{"compound": "PtPdIn", "space_group": "C2/m", "method": "PBEsol", "bulk modulus [GPa]": 179}
{"compound": "MgSc₂Ru₄Al", "space_group": "P4/mmm", "method": "MS-B86bl", "density of states within about 0.4 eV of the Fermi level [states/eV per atom]": 0.972}
{"compound": "Ba₉In₄(101) slab", "space_group": "I4/m", "system": "film thickness 16.2 Å", "method": "HISS", "calculated band gap [eV]": 0.00}
{"compound": "Cs₂NaBiCl₆", "space_group": "Fm3̄m", "system": "sulfur incorporated on the chlorine sublattice, substituted fraction x = 1/18", "method": "HSE06", "calculated widest gap near the Fermi level [eV]": 3.663, "net spin moment of the cell [μB]": 1, "largest spin moment on one atom [μB]": 0.781, "experiment": "undoped Cs2NaBiCl6 (Fm-3m): optical gap 3.42 eV (UV-vis absorption)"}
{"compound": "Mo4S5Se2Te", "space_group": "Pm", "method": "r²SCAN+D3(BJ)-ATM+SOC", "volume [Å³ per atom]": 19.9}
{"compound": "YbCuPbSe₃", "space_group": "Cmcm", "system": "neutral lead vacancy, 36-atom simulation cell", "method": "r2SCAN", "mean outward shift of the defect site's first shell of neighbours [Å]": 0.052, "largest shift of a host atom [Å]": 0.230}
{"compound": "Sc₂AlNbO₇", "space_group": "Cm", "method": "SevenNet-l3i5 (machine-learned potential)", "bulk modulus [GPa]": 125}
{"compound": "Rb2LiIrH6", "space_group": "P-3m1", "system": "(11-20) surface, 8.9 Å film", "method": "HSE06", "distance between the film's outermost nuclei [Å]": 8.210, "shortest distance between two atoms [Å]": 1.660}
{"compound": "PtAs", "space_group": "P-3m1", "system": "Cu substituting for Pt, 1 in 18", "method": "SevenNet-l3i5 (machine-learned potential)", "substitution energy [eV]": 1.18}
{"compound": "Ca₂MgNi₂(100) slab", "space_group": "Immm", "system": "film thickness 12.4 Å", "method": "r²SCAN+rVV10", "density of states within about 0.2 eV of the Fermi level [states/eV per atom]": 0.484}
{"compound": "Sr2La2MgIn3", "space_group": "R3m", "method": "HSE06", "remark": "doubtful: it includes the strain energy of another functional's geometry", "energy of mixing from La4MgIn3 and Sr4MgIn3 in the R-3m structure [meV/atom]": 23.96}
{"compound": "NbPdZn₂", "system": "film with its surfaces parallel to the (110) planes, around 8 Å in thickness, indices relative to the ordered structure's axes, outermost Nb exchanged for Ti", "method": "BLYP", "net magnetic moment [μB per atom]": 0.11}